DFT results

formula; symmetry; system; method; remark; result; lab value
Mg2SeTe; I-42d; (100) in-plane biaxial strain of +1.5%; r2SCAN; without LO-TO splitting; highest phonon wavenumber at q = 0 (without LO–TO splitting) 305 cm^-1; -
half-Heusler MgCuSb; -; -; r2SCAN; -; "frequency of the highest optical mode at Γ in the computed cell 230.9 cm^-1; VRH Poisson's ratio 0.252; isotropic aggregate VP 4.789 km s⁻¹; transverse wave speed cT in a polycrystalline solid 2.757 km s⁻¹; Debye temperature ΘD from the average sound velocity 337.4 K"; -
PdAl2; Fm-3m; -; optPBE-vdW; -; average volume per atom 17.6 Å3/atom; -
Rh5Sn; R32; -; PBEsol; -; "c33 407.8 GPa; c44 57.32 GPa; isotropically averaged Drude plasma energy 3.181 eV; intraband plasma frequency ωp (E ∥ ab) 3.138 eV; bare c-axis plasma frequency ωp,c 3.267 eV; product of resistivity and electron mean free path, averaged over directions 11.12 10⁻¹⁶ Ω m²"; -
HfSe3; P21/m; -1.5% uniaxial strain along [010]; r2SCAN+D3(BJ); -; "unit cell dimension a 5.410 Å; lattice constant b 3.668 Å; lattice parameter c 9.498 Å; mass per unit volume 7.383 g cm⁻³; average distance from each atom to its closest neighbor 2.527 Å; shortest Hf nearest-neighbour distance 2.697 Å"; HfSe3 (P21/m): a = 5.379 Å (295 K, powder X-ray diffraction, on the paper's own axes)
MoPt3; I4/mmm; -; EAM (force field); -; lowest zone-centre optic mode frequency (negative when imaginary) 95.99 cm^-1; -
Ba2CaAl2As4; C2/m; -; PET-OMAD-S (machine-learned potential); -; ΔHf -0.96 eV atom⁻¹; -
Zn6S5Se; Pmm2; -; r2SCAN; -; "unit cell dimension a 3.843 Å; lattice constant b 11.54 Å; lattice parameter c 5.431 Å; mass per unit volume 4.356 g cm⁻³; average distance from each atom to its closest neighbor 2.342 Å"; -
TaAu2; I4/mmm; fixed HfAu2 cell; PBEsol; -; "ab-plane ρ × λ 10.54 10⁻¹⁶ Ω m²; ρλ along the c-axis 11.60 10⁻¹⁶ Ω m²"; -
Sc2Ga; I4/mmm; -; PBEsol; -; "average DOS within approximately ±0.2 eV of the Fermi level 0.994 states/eV per atom; mean carrier speed at the Fermi energy 2.414 10⁵ m/s; Hill shear modulus 46.40 GPa; E_Hill 115.0 GPa; c11 124.5 GPa; c12 29.70 GPa"; -
lithium niobate-type magnesium metatitanate; -; -; revTPSS; -; hole effective mass (harmonic mean over directions) 1.840 mₑ; -
TaSn; P213; -; PBEsol; -; average volume per atom 19.6 Å3/atom; -
Sc2ZrN2; R-3m; -; PBEsol; -; electron-phonon resistivity at 300 K 22.5 uOhm cm; -
Hf2SnS4TeSe; Cm; -; r2SCAN; -; average DOS within approximately ±0.4 eV of the Fermi level 0.167 states/eV per atom; -
GaAl2P2Sb; I-4m2; -; PBEsol; -; "hole effective mass (harmonic mean over directions) 0.224 mₑ; Hill shear modulus 39.65 GPa; E_Hill 100.6 GPa; c11 134.3 GPa; c12 28.96 GPa"; -
Sr2AlNbO6; I4/m; -; HSE06; -; theoretical band gap Eg 4.57 eV; -
K2NiF4-type rubidium tetrafluorozincate; -; -; PBEsol; without LO-TO splitting; highest phonon wavenumber at q = 0 (without LO–TO splitting) 360 cm^-1; -
Mg2PtAl; P63/mmc; -; r2SCAN+D3(BJ)-ATM; -; average DOS within approximately ±0.2 eV of the Fermi level 0.273 states/eV per atom; -
Al3As2P; Imm2; -; r2SCAN; doubtful; effective mass of electrons 0.32 mₑ; -
NbW4Mo; Amm2; -; HSE12s+SOC; -; average volume per atom 16.0 Å3/atom; -
ScSi2TaO8; I-4m2; -; PBEsol; -; theoretical minimum vertical band gap 3.980 eV; -
LaNi4Cu; F-43m; -; TM; -; ΔHf -0.11 eV atom⁻¹; LaNi4Cu (P6/mmm): formation enthalpy -34.2 kcal/mol (298 K, aluminum solution calorimetry)
CdNiC2O6; R-3; -; SevenNet-0 (machine-learned potential); -; "Hill shear modulus 35.48 GPa; E_Hill 95.21 GPa; c11 195.9 GPa; c12 100.5 GPa; c13 71.46 GPa; c33 99.22 GPa"; -
Pd3Cu; Pm-3m; -; PBEsol; -; "isotropically averaged Drude plasma energy 6.825 eV; product of resistivity and electron mean free path, averaged over directions 5.865 10⁻¹⁶ Ω m²; VRH Poisson's ratio 0.353; isotropic aggregate VP 4.939 km s⁻¹; transverse wave speed cT in a polycrystalline solid 2.355 km s⁻¹; Debye temperature ΘD from the average sound velocity 328.6 K"; -
InGa2B2As5; Imm2; -; LDA; doubtful: it includes the strain energy of another functional's geometry; formation energy referenced to the Imm2 phases of InGa4As5 and InB4As5 58.82 meV atom⁻¹; -
NiAu3; P4/mmm; (001) in-plane biaxial strain of -4.5%; r2SCAN+rVV10; -; average volume per atom 15.3 Å3/atom; -
MgCN2 (magnesium carbodiimide); R-3m; (11-20) in-plane biaxial strain of -1%; PBEsol; -; lowest zone-centre optic mode frequency (negative when imaginary) 258.8 cm^-1; -
In3Al4P4As3; R3m; fixed In3Ga4P4As3 cell; r2SCAN+SOC; -; theoretical band gap Eg 1.13 eV; -
Cd3HgSTe3; P3m1; -1.5% [11-20] uniaxial strain, lateral dimensions fixed; SOGGA11; without LO-TO splitting; highest phonon wavenumber at q = 0 (without LO–TO splitting) 259 cm^-1; -
Fe3Co4Ge; P4/mmm; P = 8 GPa; PBEsol+SOC; -; "average DOS within approximately ±0.2 eV of the Fermi level 0.799 states/eV per atom; highest spin magnetic moment among all atomic sites 2.763 μ_B; maximum on-site orbital magnetic moment (absolute value) 0.071 μ_B"; -
Mg2La2CuAgP4; Cm; -; LDA; doubtful: it includes the strain energy of another functional's geometry; ΔHf -0.91 eV atom⁻¹; -
Ti2NiAl3; R-3m; fixed Ti2PdAl3 cell; HSE06; "doubtful: a missing or small moment may come from starting with too little spin, or none; without LO-TO splitting"; highest phonon wavenumber at q = 0 (without LO–TO splitting) 495 cm^-1; -